DFT results

cubic Cu2 Ge1 Mg1 [Fm-3m] was studied in AM05, where its density of states within about 0.2 eV of the Fermi energy equals 0.246 states/eV per atom and its ⟨v_F⟩ equals 7.409 10⁵ m/s.

Within RPBE, purple plague (AuAl2) (pressure: 7.5 GPa) is found to have a density of states within about 0.2 eV of the Fermi energy of 0.295 states/eV per atom, a ⟨v_F⟩ of 10.93 10⁵ m/s, a direction-averaged Drude plasma frequency of 7.734 eV and a ρ × λ (directional average) of 9.819 10⁻¹⁶ Ω m².

tetragonal Cu1 Ru1 Ta2 [I4/mmm] was studied in DFT (r2SCAN), where its density of states within about 0.2 eV of the Fermi energy equals 0.665 states/eV per atom, its ⟨v_F⟩ equals 4.937 10⁵ m/s, its arithmetic mean of the Voigt and Reuss shear moduli equals 58.80 GPa, its modulus of elasticity (Hill average) equals 162.5 GPa, its C11 equals 254.6 GPa and its C12 equals 230.8 GPa.

Within DFT (PBEsol), tetragonal Ge1 Si1 W1 [P4/nmm] is found to have a density of states within about 0.2 eV of the Fermi energy of 0.168 states/eV per atom, an arithmetic mean of the Voigt and Reuss shear moduli of 170.2 GPa, a modulus of elasticity (Hill average) of 401.3 GPa, a C11 of 393.5 GPa, a C12 of 124.9 GPa and a C13 of 99.39 GPa.

Within DFT (PBE), cubic Al1 Cu1 Rh1 [F-43m] (with the lattice vectors of AgCuAl) is found to have a density of states within about 0.2 eV of the Fermi energy of 0.529 states/eV per atom and a ⟨v_F⟩ of 5.171 10⁵ m/s.

Within DFT (r2SCAN), hcp Re (under biaxial strain of -2.4% in the (0001) plane) is found to have a density of states within about 0.2 eV of the Fermi energy of 0.698 states/eV per atom, a strain energy E_s of 47.81 meV per atom and an average in-plane normal stress (+ tensile, − compressive) of -22.36 GPa.

Within vdW-DF-C09, bcc Mo (pressure: 7.5 GPa) is found to have a density of states within about 0.2 eV of the Fermi energy of 0.619 states/eV per atom and a ⟨v_F⟩ of 8.164 10⁵ m/s.

Within DFT (PBE), trigonal C1 N1 Nb1 Ti1 [P3m1] (with the lattice vectors of NbWCN) is found to have a density of states within about 0.2 eV of the Fermi energy of 0.769 states/eV per atom and a ⟨v_F⟩ of 2.383 10⁵ m/s.

Cu3Au-type PdCu3 was studied in DFT (PBE), where its density of states within about 0.2 eV of the Fermi energy equals 0.362 states/eV per atom.

cubic Au2 In1 Zr1 [Fm-3m] (with the lattice vectors of ZrCu2In) was studied in DFT-LDA, where its density of states within about 0.2 eV of the Fermi energy equals 0.302 states/eV per atom.

Within DFT (PBE), tetragonal C4 Nb1 Ta1 V2 [P4/mmm] is found to have a density of states within about 0.2 eV of the Fermi energy of 0.520 states/eV per atom.

Within MS2, ZrNb2C [P63/mmc] (on the lattice of TiNb2C) is found to have a density of states within about 0.2 eV of the Fermi energy of 0.841 states/eV per atom.

Within rev-vdW-DF2, hcp Zn (remark: doubtful: it relaxed to a cell whose proportions differ from the given one's by over 8%) is found to have a density of states within about 0.2 eV of the Fermi energy of 0.201 states/eV per atom and a ⟨v_F⟩ of 14.29 10⁵ m/s.

tetragonal Ag1 Sn1 [I4_1/amd] was studied in WC, where its density of states within about 0.2 eV of the Fermi energy equals 0.361 states/eV per atom and its ⟨v_F⟩ equals 10.50 10⁵ m/s.

orthorhombic Cu1 Ir1 Mo2 [Pmm2] was studied in WC, where its density of states within about 0.2 eV of the Fermi energy equals 0.698 states/eV per atom and its ⟨v_F⟩ equals 3.904 10⁵ m/s.

L12 Pt3Sn [Pm-3m] was studied in optB88-vdW, where its density of states within about 0.2 eV of the Fermi energy equals 0.327 states/eV per atom and its ⟨v_F⟩ equals 2.899 10⁵ m/s.

hcp Li (+3% axial strain along [0001] at fixed cross-section) was studied in DFT (r2SCAN), where its density of states within about 0.2 eV of the Fermi energy equals 0.452 states/eV per atom, its ⟨v_F⟩ equals 8.613 10⁵ m/s, its direction-averaged Drude plasma frequency equals 6.740 eV, its free-carrier plasma energy in the ab plane equals 6.822 eV, its ω_p ∥ c equals 6.573 eV and its ρ × λ (directional average) equals 10.01 10⁻¹⁶ Ω m². Experiment gives unstrained Li (Im-3m) a plasma energy of 6.4 eV (by fitting optical data) and a plasma energy of 6.4 eV (Drude fit to optical data).

Within DFT (PBE), HfNbN [P4/nmm] (on the lattice of TaNbN) is found to have a density of states within about 0.2 eV of the Fermi energy of 0.681 states/eV per atom.

Within DFT (PBEsol), hexagonal Ti [P6/mmm] is found to have a density of states within about 0.2 eV of the Fermi energy of 0.962 states/eV per atom, a ⟨v_F⟩ of 2.347 10⁵ m/s, a direction-averaged Drude plasma frequency of 3.300 eV, a free-carrier plasma energy in the ab plane of 3.287 eV, an ω_p ∥ c of 3.326 eV and a ρ × λ (directional average) of 13.42 10⁻¹⁶ Ω m². Experimentally, Ti (P63/mmc) has a plasma energy of 2.52 eV (Drude fit by eye to infrared optical constants).

Within rev-vdW-DF2, AuCu3-type YIn3 is found to have a density of states within about 0.2 eV of the Fermi energy of 0.439 states/eV per atom and a ⟨v_F⟩ of 7.449 10⁵ m/s.

Within DFT (PBEsol), α-Al is found to have a density of states within about 0.2 eV of the Fermi energy of 0.391 states/eV per atom, a ⟨v_F⟩ of 14.94 10⁵ m/s, a direction-averaged Drude plasma frequency of 12.43 eV and a ρ × λ (directional average) of 5.055 10⁻¹⁶ Ω m². In the lab, it shows a plasma energy of 14.76 eV (Drude fit to measurements, epsilon infinity taken as 1) and a product of resistivity and mean free path of 7.6 10⁻¹⁶ Ω m² (single crystal, by Fuchs' model, residual resistivity against thickness).

Within DFT-LDA, Cu3Au-type PtCu3 (under biaxial strain of +1.5% in the (111) plane) is found to have a density of states within about 0.2 eV of the Fermi energy of 0.450 states/eV per atom and a ⟨v_F⟩ of 5.373 10⁵ m/s.

Within rSCAN, TaRuRhAl [P4mm] is found to have a density of states within about 0.2 eV of the Fermi energy of 0.561 states/eV per atom and a ⟨v_F⟩ of 4.523 10⁵ m/s.

Within DFT (r2SCAN), cubic Ni1 W1 [Pm-3m] is found to have a density of states within about 0.2 eV of the Fermi energy of 1.282 states/eV per atom and a ⟨v_F⟩ of 3.132 10⁵ m/s.